Simulation summary

Mo3S2Te4 (space group P3m1), on the lattice of Sn3S2Te4 by r2SCAN+rVV10 → computed energy band gap 0.00 eV
Pb2SnTi3O9 (space group Cmmm, no. 65) by evGW@r2SCAN → computed energy band gap 2.82 eV
TaPd3Rh5 (space group Imm2, no. 44) by SevenNet-l3i5 (machine-learned potential) → cell volume per atom 15.1 A^3/atom
Rb2CaMgBi2 (space group P-4m2, no. 115) by optB88-vdW → electron effective mass m* 0.09 m_e
ScMnCl5 (space group C2/c, no. 15), up-up-down-down antiferromagnetic order by r2SCAN meta-GGA → computed energy band gap 3.10 eV
B1 germanium carbide by GAM → cell volume per atom 10.3 A^3/atom
VRh3 (space group Pm-3m), -1.6% biaxial strain in the (001) plane by r2SCAN meta-GGA → cell volume per atom 13.2 A^3/atom; vs measured: unstrained VRh3 (Pm-3m): volume = 13.66 Å³/atom (diffraction)
GeSb2Te4 (space group R3m), +2.4% uniaxial strain along [11-20] by rev-vdW-DF2 → energy difference ΔE with respect to the unstrained lattice 2.875 meV atom⁻¹, uniaxial stress (tension positive) 1.213 GPa